We ran DFT-PBEsol on Mo4S3Se2Te3 (P3m1) (remark: doubtful: it includes the strain energy of another functional's geometry) and found that its heat of formation is -0.55 eV atom⁻¹. We ran rev-vdW-DF2 on zinc blende SiGe (F-43m) and found that its calculated energy band gap is 0.68 eV. When Si0.5Ge0.5 (alloy, amorphous) is measured, the optical gap is 1.43 eV (film, hydrogenated a-Si,Ge:H, about 50 at.% Ge, magnetron sputtered, Tauc plot). We ran DFT (LDA) on rock salt tin telluride (Fm-3m) and found that its longitudinal wave speed c_L in a polycrystal is 3.788 km/s, its polycrystalline transverse sound velocity is 2.224 km/s and its Debye characteristic temperature from elastic data is 234.0 K. In experiments on it, the longitudinal speed of sound is 3250 m/s (ultrasonic pulse echo), the transverse speed of sound is 1838 m/s, or 1.838 km/s and the Debye temperature is 132 K (cubic). When hafnium titanate (P-42_1m) (+1% uniaxial deformation along [100], cell otherwise fixed) is calculated with DFT-PBE, the average nearest-neighbor distance is 1.987 Å, the shortest O nearest-neighbour distance is 1.947 Å and the distance from O to its farthest first-shell neighbor is 2.098 Å. When InGaP2 (R3m) (on the lattice of InGaAs2) is calculated with PET-MAD-S 1.6 (machine-learned potential) (remark: without LO-TO splitting), the highest-frequency Γ mode without LO–TO splitting is 305 cm⁻¹. In the lab, unstrained InGaP2 (alloy, F-43m) shows a highest zone-centre phonon of 372 cm⁻¹ (infrared transmission). When ZnTlGaO4 (R3m) is calculated with DFT-PBE, the D_calc is 7.508 g/cm^3, the average nearest-neighbor distance is 2.024 Å, the a is 3.429 Å, the cell length c is 26.29 Å and the ⟨d⟩ from the Ga site to its 5 NNs is 1.975 Å. When trigonal tellurium (uniaxial strain ε = +1.6% along [1-100]) is calculated with SevenNet-l3i5 (machine-learned potential), the average volume per atom is 35.4 Å^3/atom. In experiments on unstrained Te (P3121), the volume is 34.00 Å³/atom (diffraction). When magnesium titanate (P4mm) (external pressure of 10 GPa) is calculated with PBE+U (remark: doubtful), the directionally averaged hole effective mass (harmonic mean) is 1.504 m_e. We ran DFT-PBE on HfNbTi2O8 (Pmmm) and found that its heat of formation is -2.98 eV atom⁻¹. When Ti6BSi2 (P-62m) ((0001) biaxial strain, ε = +1%) is calculated with PET-OMAD-S (machine-learned potential), the E_strain is 2.316 meV per atom and the average in-plane stress (σ_xx + σ_yy)/2 (tensile > 0) is 2.595 GPa. When TiWO5 (I4mm) (at 10 GPa) is calculated with DFT-PBEsol, the average volume per atom is 16.0 Å^3/atom. We ran MACE-MPA-0 (machine-learned potential) on TaSi2CGe2 (P3m1) and found that its average volume per atom is 17.8 Å^3/atom.